{"formula": "LuTaO4", "sg": "P21", "xc": "WC", "electron effective mass m* [mₑ]": 1.83}
{"formula": "Sn2Ge3Si3", "sg": "Cm", "case": "under uniaxial strain of +1.2% in the [100] direction", "xc": "PBEsol", "lattice parameter a [Å]": 27.16, "unit-cell parameter b [Å]": 4.092, "lattice parameter c [Å]": 7.096, "ρ [g/cc]": 4.566, "mean nearest-neighbour (NN) spacing [Å]": 2.448, "shortest center-to-vertex distance in the Sn coordination polyhedron [Å]": 2.545}
{"formula": "BiOF", "sg": "R-3m", "xc": "SevenNet-l3i5 (machine-learned potential)", "V/N [A^3/atom]": 16.0, "measured": "BiOF (P4/nmm): volume = 14.57 Å³/atom (diffraction)"}
{"formula": "Bi3SbTe6", "case": "2D slab", "xc": "HSE06@PBE", "calculated bandgap [eV]": 1.31}